DFT results

At the r2SCAN level, the (110) surface of RuZn4 [I4/m] (17.7 Å film) shows a γ_surf of 1.12 J/m².
According to HSE06, CoGe₂IrV₂ [Pm] has a calculated maximum gap around the Fermi energy of 1.363 eV and a calculated energy of the lowest unoccupied state relative to the highest occupied state of 1.363 eV.
According to PET-OMAD-S (machine-learned potential), Ba₂CaSr₃ [Amm2] has a formation energy from the elements of 0.02 eV/atom.
According to MS1, Se_O (site 5 of 6) in monoclinic strontium metaniobate (1 out of 24) (remark: doubtful: it includes the strain energy of another functional's geometry) has a ΔE_sub of 4.79 eV.
According to HSE06, Pd₃Ta [P6₃/mmc] has a calculated bandgap of 0.00 eV.
At the PET-OMAD-S (machine-learned potential) level, a tin sesquiselenide(10-11) slab [R-3c] (5.8 Å thick layer) shows a γ_surf of 0.30 J/m².
At the SCAN level, Pt substituting for Rh (next to 1 P) in Rh2Ni2AsP [P4mm] (1 in 8) (remark: doubtful: it includes the strain energy of another functional's geometry) shows a ΔE_sub of 0.84 eV.
According to r2SCAN, an Al₄RhRu₃(100) slab [I4/mmm] (10.5 Å thick layer) has an avg. NN distance r_NN of 2.559 angstrom, a distance between the top and bottom atomic planes of the slab of 8.370 angstrom and a shortest interatomic distance d_min of 2.548 angstrom.
According to r2SCAN, a CKNO(11-20) slab [R3m] (6.2 Å thick layer) has a γ_surf of 0.20 J/m².
According to LDA, a Hf₂Zn₃(001) slab [Cmcm] (4.2 Å thick layer) has a work function of 4.24 eV.
At the optPBE-vdW level, In_Al (next to 7 Al and 5 W) in Al₈MoW₂ [C2/m] (1 out of 24) (remark: doubtful: the average over energy may be far from the value at the Fermi level itself, and can even change the other way) shows an electronic density of states near the Fermi level (within about 0.4 eV) of 0.216 states/eV per atom.
According to HSE06, a neutral In vacancy in MnCo4In [F-43m] (24-atom cell) has an electronic density of states near the Fermi level (within about 0.4 eV) of 0.423 states/eV per atom, a spin polarization ratio near the Fermi energy of -35.32 % and a maximum atom-resolved spin moment of 4.139 Bohr magnetons.
According to TM, an isolated sheet of Ge₃O₈Sn₅ [Pmm2] (2 monolayers) (remark: doubtful) has an EA of 3.97 eV.
According to PBEsol, Mg₂Pt₃Sc₂ [R-3m] has an electronic density of states near the Fermi level (within about 0.4 eV) of 0.475 states/eV per atom.
At the r2SCAN level, an isolated sheet of F₂O₆P₂Ti [P-3m1] (3 monolayers) shows an electron effective mass of 1.04 mₑ.
At the optPBE-vdW level, Zn_In (6-fold site) in brownmillerite barium indate (1 out of 8) (remark: doubtful: the moment doesn't fit the electron count, so bands are partly filled on this k-mesh) shows a total spin moment per cell of 0.667 Bohr magnetons and a maximum atom-resolved spin moment of 0.085 Bohr magnetons.
According to PET-OMAD-S (machine-learned potential), neutral Hᵢ in CaN₂Zr [R-3m] (28-atom cell, μ_i = μ_i(pure element)) has a formation enthalpy of 0.55 eV.
According to PBEsol, an α-titanium(10-11) slab [P6₃/mmc] (6.6 Å thick layer) has an electronic density of states near the Fermi level (within about 0.2 eV) of 2.114 states/eV per atom.
According to HSE12, Co_Mn in Br₅Li₂Mn [Cm] (1 out of 4) (remark: doubtful) has a calculated maximum gap around the Fermi energy of 1.507 eV.
At the PBEsol level, Mo5Ag [P2/m] shows a bulk modulus K of 241 GPa.
According to PBEsol, Mn_Ni (6-fold site) in Ni₅Sc [P6/mmm] (6.67% Mn substitution) has an electronic density of states near the Fermi level (within about 0.4 eV) of 1.094 states/eV per atom, a spin polarization ratio near the Fermi energy of -15.76 %, a total spin moment per cell of 6.614 Bohr magnetons and a maximum atom-resolved spin moment of 3.047 Bohr magnetons.
According to MS0, Rb2Tl3AgO2S [Pmm2] (remark: doubtful: the gap is so narrow that the bands may be inverted) has a hole effective mass (harmonic mean over directions) of 0.393 mₑ.
At the HISS level, neutral V_Pt (site 3 of 4) in AlPt₉Sn₂ [P4/mmm] (24-atom supercell) shows an electronic density of states near the Fermi level (within about 0.4 eV) of 0.335 states/eV per atom.
According to r2SCAN+D3(BJ)-ATM, C₄Ti₇Zr [Pm] has an electronic density of states near the Fermi level (within about 0.4 eV) of 0.612 states/eV per atom.
According to rMS-RPBEl, a CHf₂N₄Ti₃(110) slab [I4mm] (8.7 Å thick layer) (remark: doubtful: it includes the strain energy of another functional's geometry) has a γ_surf of 1.30 J/m².
According to r2SCAN, Co₂Cu₄NiPt [P3m1] has an electronic density of states near the Fermi level (within about 0.2 eV) of 0.560 states/eV per atom, a spin polarization ratio near the Fermi energy of -40.68 % and a maximum atom-resolved spin moment of 1.950 Bohr magnetons.
At the LDA level, Sc2Cu2Si3 [P21/m] shows an electronic density of states near the Fermi level (within about 0.4 eV) of 0.294 states/eV per atom.
At the PBEsol level, a Ba₂H₆Os(111) slab [Fm-3m] (4.6 Å thick layer) shows a γ_surf of 0.42 J/m².
According to HSE06, a Ca₃H₂Pb(110) slab [Cmcm] (20.8 Å thick layer) has an EA of 2.70 eV.
At the HSE06 level, Cs₂Ni₃S₄ [Fmmm] shows a cell length a of 5.935 angstrom, a b of 10.06 angstrom and a c-axis length of 15.18 angstrom. When Cs2Ni3S4 (Fmmm) is measured, a = 5.934 Å (on the paper's own axes).
According to r2SCAN, a CoPdPtV(100) slab [I-4m2] (7.5 Å thick layer) (remark: doubtful) has a work function of 4.66 eV.
At the HSE06 level, Au₄Mg₂Ni [I4/mmm] shows an electronic density of states near the Fermi level (within about 0.4 eV) of 0.250 states/eV per atom.